formula  space group  system  method  remark  result  expt.
CuSnO$_2$  -  sheet  DFT-r2SCAN  -  mean density of states in a window of roughly ±0.2 eV centred on E$_F$ 0.213 states/eV per atom  -
Ga2Cu  P4/mmm  -  RPBE  -  mean density of states in a window of roughly ±0.2 eV centred on E$_F$ 0.361 states/eV per atom  -
FePtPdNi  No. 47  +1% [010] uniaxial strain  DFT-PBE  -  cell volume per atom 13.7 Å³/atom  -
Ba$_2$TiSnO$_6$  No. 123  +1.5% [110] uniaxial strain  DFT-PBEsol  -  cell volume per atom 13.4 Å³/atom  -
Zn2SeTe  R3m  -  DFT-PBE  -  elastic stiffness c33 94.99 GPa; elastic stiffness c44 21.49 GPa; Poisson's ratio (Voigt–Reuss–Hill average) 0.288; polycrystalline longitudinal sound velocity 3.938 km s⁻¹; aggregate shear-wave velocity V$_S$ 2.149 km s⁻¹; Debye temperature (elastic) 239.8 K  -
Hf2SSe3  P3m1  -  MACE-MPA-0+D3(BJ) (machine-learned potential)  -  G$_{Hill}$ 24.87 GPa; Young's modulus (Voigt–Reuss–Hill average) 60.00 GPa; elastic stiffness c11 122.8 GPa; elastic stiffness c12 18.17 GPa; elastic stiffness c13 6.94 GPa; elastic stiffness c33 41.01 GPa  -
cubic CaHfO$_3$  -  -  HSEsol  -  calculated energy band gap 5.18 eV  -
HfCoGa  P-62m  -3% biaxial strain in the (10-10) plane  SevenNet-l3i5 (machine-learned potential)  -  ΔE vs. the undeformed cell 10.80 meV per atom; average in-plane stress (tensile positive) -4.147 GPa  -
Hf$_2$ZrC$_3$  No. 139  -  optB88-vdW  -  cell volume per atom 12.7 Å³/atom  -
In2Te5  I4/m  +2.25% uniaxial strain along [001], other dimensions held  PBE+D3(BJ)+SOC  -  calculated energy band gap 0.74 eV  -
Ca3LaSi8  P-4m2  -  revTPSS  doubtful: it includes the strain energy of another functional's geometry  heat of formation -0.51 eV/atom  -
Hf$_3$Nb$_3$Al$_2$C$_4$  No. 164  +1.5% [0001] uniaxial strain  DFT-PBE  -  average Poisson strain -0.309 %  -
Ni2WMoO8  C2/m  -  DFT-r2SCAN  -  total magnetic moment per atom 0.33 μ_B/atom  -
1T-GeSe$_2$  No. 164  using the SnSe$_2$ cell parameters  vdW-DF-cx  doubtful  mean density of states in a window of roughly ±0.2 eV centred on E$_F$ 0.408 states/eV per atom  -
Zn$_3$S$_2$Se  No. 8  Imm2 atomic arrangement  HSE06@PBE  -  calculated energy band gap 3.07 eV  -
ReRu  No. 156  under biaxial strain of +1.5% in the (0001) plane  DFT-PBEsol  -  cell volume per atom 14.2 Å³/atom  -
Na$_2$SeO$_4$  No. 70  +2.4% [001] uniaxial strain  DFT-PBE  -  lattice parameter a 6.144 angstrom; b 10.32 angstrom; c 13.08 angstrom; volumetric mass density 3.026 g/cc; mean nearest-neighbour distance 1.892 angstrom; shortest center-to-vertex distance in the O coordination polyhedron 1.677 angstrom  Na2SeO4 (Fddd): a = 6.099, b = 10.163, c = 12.59 Å (diffraction, on the paper's own axes); unstrained Na2SeO4 (orthorhombic, Fddd): density = 3.213 g/cm³ (290.55 K)
MgAg$_2$SiSe$_4$  No. 82  -  DFT-PBEsol  -  calculated E$_g$ (direct) 1.073 eV  -
InSbPAs  Pmm2  -  DFT-PBE  -  volumetric mass density 5.773 g/cc; mean nearest-neighbour distance 2.673 angstrom; lattice parameter a 4.114 angstrom; b 5.482 angstrom; c 4.368 angstrom; mean distance d$_{avg}$ of the 4 nearest atoms from the Sb site 2.731 angstrom  -
rutile TiO$_2$  No. 136  -  DFT-r2SCAN  doubtful  electron effective mass m* 0.89 m₀  TiO2 (anatase, I41/amd): electron mass = 1 m_e (approximate)
SrAl3Ga  Cmme  -  PBE+D3  -  mean density of states in a window of roughly ±0.4 eV centred on E$_F$ 0.259 states/eV per atom; energy relative to the I-4m2 ordering -2.799 meV per atom  -
Be$_2$Ir$_4$GaAl  No. 166  -  LAK  -  mean density of states in a window of roughly ±0.2 eV centred on E$_F$ 0.219 states/eV per atom  -
ordered Cd$_{0.5}$Zn$_{0.5}$O  No. 8  under biaxial strain of -2% in the (001) plane  DFT-PBE  -  distance from cadmium to the furthest atom in its first coordination sphere 2.250 angstrom; (001) out-of-plane strain 2.300 %  -
PtMnSb  No. 119  -  MACE-MPA-0 (machine-learned potential)  not the ground state; doubtful  cell volume per atom 20.4 Å³/atom  PtMnSb (F-43m): volume = 19.81 Å³/atom (diffraction)